| formula | symmetry | system | theory | remark | result | experimental value |
|---|---|---|---|---|---|---|
| TaSn2S6 | P-3m1 | - | LDA (VWN) | - | density of states within about 0.2 eV of the Fermi level 0.244 states/eV per atom | - |
| HfO<sub>8</sub>V<sub>3</sub> | C2/m | - | PET-OMat-S (machine-learned potential) | - | bulk modulus 219 GPa | - |
| AgAuTe | Cmcm | under uniaxial strain of -3% in the [001] direction | PBEsol | - | volume 24.0 Å³/atom | - |
| lanarkite (O<sub>5</sub>Pb<sub>2</sub>S) | - | - | PBEsol | without LO-TO splitting | highest zone-center phonon 1067 cm-1 | - |
| brookite O<sub>2</sub>Ti | Pbca | - | GFN1-xTB (tight binding) | - | volume 9.6 Å³/atom | volume = 10.72 Å³/atom (diffraction) |
| t-Te | - | - | r2SCAN+SOC | - | calculated smallest direct gap 0.150 eV | band gap = 0.33 eV (hexagonal) |
| CNb | Fm-3m | same cell size and shape as VC | PET-OMAD-S (machine-learned potential) | without LO-TO splitting | highest zone-center phonon 811 cm-1 | - |
| IScSe<sub>2</sub>Sn | I-4m2 | - | MACE-MPA-0 (machine-learned potential) | - | volume 34.6 Å³/atom | - |
| AlV | P4/mmm | - | PET-OMat-S (machine-learned potential) | - | volume 14.3 Å³/atom | - |
| rhombohedral Sb | R-3m | at 8 GPa | MACE-MPA-0 (machine-learned potential) | doubtful | volume 26.5 Å³/atom | Sb (R-3m) at ambient pressure: volume = 29.96 Å³/atom (4 K, diffraction) |
| rutile O<sub>2</sub>Sn | P4<sub>2</sub>/mnm | (110) biaxial strain, ε = -1% | rigid-ion Morse (force field) | without LO-TO splitting | highest zone-center phonon 877 cm-1 | unstrained O2Sn (rutile, P42/mnm): highest zone-centre phonon = 776 cm⁻¹ (B2g Raman) |
| AlInO<sub>3</sub> | C2/m | - | HSE06@PBE | - | calculated band gap 3.99 eV | - |